Simulation summary

AgIn5Se8 (P-42m); PBEsol; formation enthalpy: -0.46 eV/atom
La3Y2ScTe6 (C2/m), neutral Te vacancy (V_Te) (next to 3 La, 1 Sc and 2 Y), 36-atom cell, from the pure elements; r²SCAN; E_form: 4.07 eV
mitrofanovite Pt3Te4, Pt-site Al (Al_Pt) (next to 3 Pt and 3 Te), 1 in 12; r2SCAN+SOC; DOS within ~0.4 eV of E_F: 0.362 states/eV per atom
TlHgGaF6 (P312); SevenNet-l3i5 (machine-learned potential); single-crystal elastic constant C44: 8.62 GPa; Poisson's ratio from the Hill-averaged bulk and shear moduli: 0.363
Ge2Bi2STe4 (R3m), neutral S-on-Te antisite (next to 3 Bi), 36-atom cell; r2SCAN+rVV10; mean radial shift ⟨Δr⟩ of the defect's first neighbours (negative if inward): -0.047 Å; maximum atomic displacement in the host lattice: 0.087 Å
Li4Sr2AsPH2 (Amm2); HSE06; atomic volume: 16.6 A^3/atom
BaSrLaFeO6 (F-43m); MACE-MPA-0 (machine-learned potential) (remark: not the ground state); elastic Debye temperature θ_D: 363.4 K
MgZnHfO4 (Cm); WC; atomic volume: 12.9 A^3/atom
ScHfTi2Sb2 (I4mm), Ta substituting for Ti, 1 in 10; r²SCAN; lattice parameter along the a axis: 3.999 Å; unit-cell parameter c: 15.38 Å; avg. dopant–NN distance (8 neighbors): 2.856 Å; relative variation of the volume per atom: 0.125 %
rutile-type molybdenum dioxide, (110)-oriented surface, 6.9 Å film; PBEsol; work function Φ: 5.70 eV; vs lab value: MoO2 (monoclinic distorted rutile, P21/c): work function = 5.15 eV (VLEED)
Fe3PtNi3 (I4mm), (100) surface, 5.1 Å film; PBEsol; maximum site-projected spin moment: 2.893 μB
GaAl3AsSb3 (P3m1), neutral antisite Sb on the As sublattice (Sb_As), 32-atom cell; B1WC; theoretical widest band gap in the vicinity of the Fermi level: 0.513 eV; theoretical energy gap between occupied and unoccupied states: 0.513 eV
Y5Si3 (P63/mcm), Pd substituting for Y (8-fold site), 5% Pd; HSE06; DOS within ~0.4 eV of E_F: 0.382 states/eV per atom
Mn2Co3Al (Cmmm); r2SCAN+rVV10; formation enthalpy: -0.31 eV/atom
BaCo2Si2, (101) film, about 11 Å thick (on the ordered crystal's own axes); r²SCAN; work function Φ: 4.11 eV
trirutile magnesium tantalate, Mg-site Ag (Ag_Mg), 1 in 4; SevenNet-l3i5 (machine-learned potential); energy of substitution: 6.40 eV